B2 TlCa, +3.38% shear, axes [001] and [110] / DFT-LDA / lowest zone-center optical phonon frequency (negative if imaginary) 129.0 1/cm
GaB3N2P2 in #44, biaxial ε∥ = +1.6%, (010) plane / PBE+D3(BJ) (remark: without LO-TO splitting) / highest optical phonon frequency at Γ 1159 1/cm
Al2BiLaO6 in #121, -1.5% strain along [001], no Poisson relaxation / r2SCAN meta-GGA / calculated minimum direct energy gap 3.127 eV
Pt2Fe15Gd2B3 in #166 / PBE+U / formation enthalpy -0.14 eV/atom
MnPdPtNi in Pmmm / PET-OMat-S (machine-learned potential) / volume per atom 13.9 Å^3/atom
AgO4I in #121, biaxial ε∥ = -1%, (001) plane / HSE06 hybrid DFT / calculated minimum direct energy gap 2.342 eV
α-Hf / GGA-PBE / volume per atom 22.6 Å^3/atom; vs lab value: volume = 22.35 Å³/atom (diffraction)
Ti2PbBaO6 in #123 / GGA-PBEsol / calculated Eg 1.86 eV
FeLi3N2 in #72, uniaxially strained by +2.4% along [010] / GGA-PBEsol / maximum first-shell N–neighbour separation r_max 2.165 Å / average lateral strain -0.161 %
Ga4PAs3 in Pm, at 2 GPa / PBE+D3 / calculated minimum direct energy gap 1.006 eV; vs lab value: Ga4PAs3 (alloy, F-43m): band gap = 1.72 eV (film, photoluminescence)
Li3P in #191 / GGA-PBE / lowest zone-center optical phonon frequency (negative if imaginary) 53.16 1/cm / one-third of the trace of the high-frequency dielectric tensor 5.147 / n∞ (orientational average) 2.269
VRb4S4 in #215, biaxial ε∥ = +2%, (110) plane / GGA-PBE / net magnetization 0.11 μB per atom
LiSbS2 in #141 / WC / volume per atom 19.7 Å^3/atom
Si2GeN4 in #11 / GGA-PBE / unit cell dimension a 7.788 Å / lattice constant b 2.983 Å / unit cell dimension c 7.819 Å / mass density 3.888 g/cc / mean nearest-neighbour distance 1.757 Å / β (conventional cell) 119.7 °
rock-salt TlBr in Fm-3m / GGA-PBE / one-third of the trace of the high-frequency dielectric tensor 4.595; vs lab value: TlBr (Pm-3m): electronic permittivity = 5.64 (2 K)
orthorhombic GeS, biaxial ε∥ = -0.5%, (100) plane / HSE06@PBE / calculated minimum direct energy gap 1.674 eV; vs lab value: unstrained GeS (Pnma): smallest direct gap = 1.6 eV (single crystal, room-temperature absorption)
InMgB2C2 in #25 / revTPSS / DOS within ~0.2 eV of EF 0.176 states/eV per atom
beta-InSe in P63/mmc, -1.5% biaxial strain in the (0001) plane / PET-OMAD-S+D3(BJ) (machine-learned potential) / lowest zone-center optical phonon frequency (negative if imaginary) 13.25 1/cm
CdI2, two-dimensional structure / HSE06 hybrid DFT / ionization energy 7.30 eV
ZnCdSeTe in #156 / r2SCAN meta-GGA / calculated Eg 0.33 eV
GaSe, two-dimensional structure, +1.5% in-plane biaxial strain / GGA-PBEsol (remark: without LO-TO splitting) / highest optical phonon frequency at Γ 300 1/cm
VNa4TeO6 in #2 / PBE+U / unit cell dimension a 5.554 Å / lattice constant b 5.760 Å / unit cell dimension c 9.814 Å
InScYN3 in #44 / PET-MAD-S 1.6+D3(BJ) (machine-learned potential) / GH 111.5 GPa / Hill Young's modulus EH 278.4 GPa / Voigt-Reuss-Hill Poisson ratio ν_VRH 0.249 / polycrystalline longitudinal sound velocity 7.268 km/s / polycrystalline shear wave velocity 4.203 km/s / Debye temperature from elastic constants 594.6 K
Bi3Al2Ga in #44, cell parameters taken from GaAl2Sb3 / HSE06 hybrid DFT / calculated minimum direct energy gap 0.345 eV